| Crystal | Space group | System | Functional | Remark | Result | measured |
|---|---|---|---|---|---|---|
| NbC | P6₃/mmc | in the unit cell of NbN | DFT-r2SCAN | - | density of electronic states g(E) within roughly 0.2 eV on either side of the Fermi level 0.542 states/eV per atom; avg. Fermi velocity v_F 4.359 10⁵ m/s | - |
| W₃Se₄Te₂ | P3m1 | in the unit cell of Pt₃Se₄Te₂ | LAK | doubtful | density of electronic states g(E) within roughly 0.2 eV on either side of the Fermi level 0.635 states/eV per atom | - |
| W | P63/mmc | - | DFT-r2SCAN | doubtful | avg. Fermi velocity v_F 5.248 10⁵ m/s | - |
| zinc-blende InAs | F4̄3m | -1.6% equibiaxial strain in (001) | PET-OMAD-S+D3(BJ) (machine-learned potential) | without LO-TO splitting | highest-frequency Γ mode without LO–TO splitting 225 cm^-1 | unstrained InAs (F-43m): highest zone-centre phonon 214.8 cm⁻¹ |
| HgZnS₂ | P3m1 | - | DFT-PBE | - | atomic volume 23.5 Å³/atom | - |
| Dy9Cr4P | P63/mmc | - | DFT-PBE | - | atomic volume 24.0 Å³/atom | - |
| pretulite (ScPO₄) | - | -0.5% equibiaxial strain in (001) | DFT-PBEsol | - | m_h* (harmonic average over directions) 2.341 mₑ; E(ε) − E(0) 0.505 meV/atom; direction-averaged in-plane stress σ_ip (positive for tension) -1.377 GPa | - |
| fluorite TiO2 | Fm-3m | - | DFT-r2SCAN | doubtful: it includes the strain energy of another functional's geometry | ΔE vs. anatase 284.7 meV/atom | - |
| YPt2Ga2 | I4/mmm | -1.5% biaxial strain in the (110) plane | DFT-PBE | - | density of electronic states g(E) within roughly 0.2 eV on either side of the Fermi level 0.526 states/eV per atom; direction-averaged in-plane stress σ_ip (positive for tension) -1.152 GPa | - |
| defect chalcopyrite HgGa2S4 | I-4 | - | DFT-r2SCAN | - | atomic volume 22.9 Å³/atom | volume 22.21 Å³/atom (diffraction) |
| Cu₂O | Pn3̄m | - | DFT-HSE06 | - | calculated minimum direct band gap 2.046 eV | band gap 2.1 eV (cuprite) |
| α-Ga4GeO8 | C2/m | -1% biaxial strain in the (010) plane | MACE-MPA-0 (machine-learned potential) | - | atomic volume 11.1 Å³/atom | unstrained Ga4GeO8 (C2/m): volume 10.84 Å³/atom (diffraction) |
| CsTlFBr | P4mm | - | PBE+rVV10L | doubtful: it includes the strain energy of another functional's geometry | heat of formation -1.79 eV/atom | - |
| cubic SrTiO₃ | - | +0.5% equibiaxial strain in (001) | SevenNet-l3i5+D3(BJ) (machine-learned potential) | - | E(ε) − E(0) 0.657 meV/atom; direction-averaged in-plane stress σ_ip (positive for tension) 1.735 GPa | - |
| InGaAl₂N₄ | P4̄2m | - | DFT-r2SCAN | doubtful: it includes the strain energy of another functional's geometry | heat of formation -0.91 eV/atom | - |
| BaSrHfSnO₆ | P4₂/m | - | DFT-PBE | doubtful | m_h* (harmonic average over directions) 2.081 mₑ | - |